Formula	Space group	System	Method	Remark	Result	experiment
Cu2CdGeSe4	I-4, no. 82	on the lattice of Cu2ZnGeSe4	r²SCAN	-	calculated smallest direct gap 0.354 eV	unstrained Cu2CdGeSe4 (α, stannite type, I-42m): band gap = 1.29 eV
ZrMo2CrN4 (zirconium molybdenum chromium nitride)	P3m1, no. 156	-	MACE-MPA-0 (machine-learned potential)	-	formation energy -0.55 eV per atom	-
Nb6FeBi2	P-62m	-	r2SCAN-L	-	formation energy 0.15 eV per atom	-
NaTbO2	R-3m	-	MACE-MPA-0 (machine-learned potential)	-	shear modulus (Hill average) 51.94 GPa; Young's modulus (Hill average) 128.4 GPa; elastic constant C11 206.5 GPa; elastic constant C12 53.62 GPa; elastic constant C13 30.66 GPa; elastic constant C33 119.7 GPa	-
MnPd2	C2/m	-	optPBE-vdW	-	volume 15.1 Å³ per atom	-
C6H6BrN	P21/m, no. 11	at 3 GPa	r2SCAN+D3(BJ)	-	longest distance from N to its first shell of neighbours 1.334 Å; change in volume -15.04 %	-
Ta4BC	P4/mbm, no. 127	-	GGA-PBEsol	without LO-TO splitting	highest zone-center phonon frequency 604 cm⁻¹	-
BaPbIrGe2 (barium lead iridium germanide)	I4mm, no. 107	-	r²SCAN	-	density of states within about 0.2 eV of the Fermi level 0.343 states/eV per atom	-
IrCo5Ag2	Amm2	-1% uniaxial strain along [001]	GGA-PBEsol	-	longest distance from Co to its first shell of neighbours 2.745 Å; mean transverse strain 0.403 %	-
Ta-Fe-In compound TaFe6In	P4/mmm, no. 123	-	PET-OMat-S (machine-learned potential)	-	elastic constant C11 110.2 GPa; elastic constant C12 149.7 GPa; elastic constant C13 123.8 GPa; elastic constant C33 187.9 GPa; elastic constant C44 44.50 GPa	-
Ba2SrCaTe4	P2/m	-	N12	-	bulk modulus 32 GPa	-
La-Au compound LaAu	Pnma, no. 62	-	r²SCAN	-	volume 27.5 Å³ per atom	-
Ir-Ag-Cu compound Ir3Ag4Cu	P2/m, no. 10	on the lattice of Co3Ag4Cu	r²SCAN	-	mean distance to the nearest neighbour 2.621 Å; mean distance from the Ir site to its 12 nearest neighbours 2.751 Å	-
Mn-Rh-In compound MnRh2In	P4/mmm, no. 123	-	r2SCAN+SOC	-	density of states within about 0.2 eV of the Fermi level 0.421 states/eV per atom; largest spin moment on one atom 3.979 μB; largest orbital moment on one atom, in size 0.013 μB	-
C10H4Br2N4S4	P21/c, no. 14	at 4 GPa	HISS	-	calculated band gap 1.98 eV	-
LaNa3Te3 (lanthanum sodium telluride)	R-3, no. 148	-	r²SCAN	-	formation energy -1.38 eV per atom	-
Rb2SiH6	Fm-3m	-1% biaxial strain in the (111) plane	vdW-DF2	-	calculated smallest direct gap 2.726 eV	-
Cd2SnO4	C2/m	-	r2SCANh	-	calculated smallest direct gap 1.795 eV	-
Ba2WO5 (barium tungsten oxide)	Pnma, no. 62	+1.5% biaxial strain in the (001) plane	HSE	-	lattice constant a 7.555 Å; lattice constant b 5.813 Å; lattice constant c 11.38 Å; density 7.154 g/cm³; mean distance to the nearest neighbour 2.089 Å; shortest distance from Ba to its first shell of neighbours 2.596 Å	Ba2WO5 (Pnma): a = 7.383, b = 5.714, c = 11.47 Å (single crystal, single-crystal X-ray diffraction, on the paper's own axes)
Ga5N2P2As	C2221, no. 20	-	GLLB-SC	-	hole mass (harmonic mean over directions) 0.223 m_e	-
Lu2Sc6SbAs7	Imm2, no. 44	-2% uniaxial strain along [010]	PET-MAD-S 1.6 (machine-learned potential)	-	energy relative to the unstrained cell 5.439 meV/atom; uniaxial stress, positive in tension -4.115 GPa	-
AgGaSe2 (silver gallium selenide)	R-3m, no. 166	-	r²SCAN	-	density 5.826 g/cm³; mean distance to the nearest neighbour 2.498 Å; lattice constant a 3.786 Å; lattice constant c 23.11 Å; mean distance from the Se site to its 4 nearest neighbours 2.557 Å	AgGaSe2 (chalcopyrite, I-42d): density = 5.84 g/cm³ (X-ray)
CdAlAsTe	R3m, no. 160	-	GGA-PBEsol	-	volume 27.9 Å³ per atom	-
Mn-Fe-Pt-Ni compound Mn4FePtNi4	P4mm, no. 99	-	AM05	-	net magnetic moment 2.04 μB per atom	-